Computed values

PET-OMAD-S (machine-learned potential) predicts that fluorite CaF2 (shear strain of +1.12% between the [001] and [110] directions) has a mean phonon thermal conductivity κph at a temperature of 300 K of 8.828 W/m-K and a directionally averaged lattice thermal conductivity at 300 K without isotope scattering of 8.870 W/m-K. In the lab, unstrained CaF2 (Fm-3m) shows a thermal conductivity of 9.5 W/(m K) (298 K).
PET-OMAD-S+D3(BJ) (machine-learned potential) gives trigonal MgCd5S6 [P3m1] a mean phonon thermal conductivity κph at a temperature of 300 K of 6.926 W/m-K, a κL perpendicular to c at 300 K of 7.622 W/m-K, a c-axis lattice thermal conductivity at 300 K of 5.537 W/m-K and a directionally averaged lattice thermal conductivity at 300 K without isotope scattering of 7.165 W/m-K.
PET-MAD-S 1.6 (machine-learned potential) gives Mg4ZnO5 [I4/m] (+1.5% biaxial strain in the (100) plane) a mean phonon thermal conductivity κph at a temperature of 300 K of 12.23 W/m-K, a κL perpendicular to c at 300 K of 11.80 W/m-K, a c-axis lattice thermal conductivity at 300 K of 13.11 W/m-K and a directionally averaged lattice thermal conductivity at 300 K without isotope scattering of 12.52 W/m-K.
r2SCAN predicts that orthorhombic GaAlAsSb [Pmm2] (P = 4.5 GPa) has a mean phonon thermal conductivity κph at a temperature of 300 K of 39.01 W/m-K and a directionally averaged lattice thermal conductivity at 300 K without isotope scattering of 39.75 W/m-K.
PET-OMAD-S+D3(BJ) (machine-learned potential) gives rhombohedral LaSI [R-3m] a mean phonon thermal conductivity κph at a temperature of 300 K of 0.857 W/m-K, a κL perpendicular to c at 300 K of 0.918 W/m-K, a c-axis lattice thermal conductivity at 300 K of 0.734 W/m-K and a directionally averaged lattice thermal conductivity at 300 K without isotope scattering of 0.859 W/m-K.
PET-OMat-S (machine-learned potential) gives tetragonal InGaAl2N4 [P-42m] (biaxial ε∥ = +0.8%, (110) plane) a mean phonon thermal conductivity κph at a temperature of 300 K of 72.63 W/m-K, a κL perpendicular to c at 300 K of 78.66 W/m-K, a c-axis lattice thermal conductivity at 300 K of 60.56 W/m-K and a directionally averaged lattice thermal conductivity at 300 K without isotope scattering of 73.99 W/m-K.
PET-MAD-S 1.6 (machine-learned potential) predicts that cubic MgSc2O4 [Fd-3m] has a mean phonon thermal conductivity κph at a temperature of 300 K of 23.68 W/m-K and a directionally averaged lattice thermal conductivity at 300 K without isotope scattering of 23.89 W/m-K.
PET-MAD-S 1.6 (machine-learned potential) gives GaNbO4 [C2/m] a mean phonon thermal conductivity κph at a temperature of 300 K of 7.781 W/m-K and a directionally averaged lattice thermal conductivity at 300 K without isotope scattering of 7.793 W/m-K.
r2SCAN predicts that zinc-blende BeSe [F-43m] has a mean phonon thermal conductivity κph at a temperature of 300 K of 102.9 W/m-K and a directionally averaged lattice thermal conductivity at 300 K without isotope scattering of 246.4 W/m-K.
PET-OMAD-S+D3(BJ) (machine-learned potential) gives CaMg2Bi2 [P-3m1] (at 0.5 GPa) a mean phonon thermal conductivity κph at a temperature of 300 K of 5.059 W/m-K, a κL perpendicular to c at 300 K of 4.866 W/m-K, a c-axis lattice thermal conductivity at 300 K of 5.445 W/m-K and a directionally averaged lattice thermal conductivity at 300 K without isotope scattering of 5.077 W/m-K. As measured, CaMg2Bi2 (P-3m1) at ambient pressure has a thermal conductivity of 2.91 W/(m K) (polycrystal, 295 K, less the electrons' part, measured total less Wiedemann-Franz electronic part). As measured, CaMg2Bi2 (P-3m1) at ambient pressure has a thermal conductivity of 2.9 W/(m K) (polycrystal, 302 K, less the electrons' part).
PBEsol gives zinc-blende CdS [F-43m] a mean phonon thermal conductivity κph at a temperature of 300 K of 16.01 W/m-K and a directionally averaged lattice thermal conductivity at 300 K without isotope scattering of 16.88 W/m-K. As measured, CdS (P63mc) has a thermal conductivity of 20 W/(m K) (283 K, handbook value).
PET-OMAD-S (machine-learned potential) predicts that Sr2CaS3 [P-3m1] has a mean phonon thermal conductivity κph at a temperature of 300 K of 6.283 W/m-K, a κL perpendicular to c at 300 K of 6.594 W/m-K, a c-axis lattice thermal conductivity at 300 K of 5.660 W/m-K and a directionally averaged lattice thermal conductivity at 300 K without isotope scattering of 6.348 W/m-K.
PET-MAD-S 1.6 (machine-learned potential) predicts that trigonal Mg2ZnAs2 [P3m1] has a mean phonon thermal conductivity κph at a temperature of 300 K of 1.765 W/m-K, a κL perpendicular to c at 300 K of 2.077 W/m-K, a c-axis lattice thermal conductivity at 300 K of 1.143 W/m-K and a directionally averaged lattice thermal conductivity at 300 K without isotope scattering of 1.783 W/m-K.
r2SCAN predicts that trigonal Sr2CaMg6N6 [P-31m] has a mean phonon thermal conductivity κph at a temperature of 300 K of 8.287 W/m-K, a κL perpendicular to c at 300 K of 8.990 W/m-K, a c-axis lattice thermal conductivity at 300 K of 6.881 W/m-K and a directionally averaged lattice thermal conductivity at 300 K without isotope scattering of 8.400 W/m-K.
PET-OMAD-S (machine-learned potential) gives tetragonal Li2Mg2AsP [P-4m2] (1:1 superlattice) a mean phonon thermal conductivity κph at a temperature of 300 K of 5.758 W/m-K, a κL perpendicular to c at 300 K of 5.978 W/m-K, a c-axis lattice thermal conductivity at 300 K of 5.320 W/m-K and a directionally averaged lattice thermal conductivity at 300 K without isotope scattering of 5.840 W/m-K.
r2SCAN predicts that trigonal Li2ZrF6 [P-31m] has a mean phonon thermal conductivity κph at a temperature of 300 K of 4.070 W/m-K, a κL perpendicular to c at 300 K of 3.743 W/m-K, a c-axis lattice thermal conductivity at 300 K of 4.723 W/m-K and a directionally averaged lattice thermal conductivity at 300 K without isotope scattering of 4.087 W/m-K.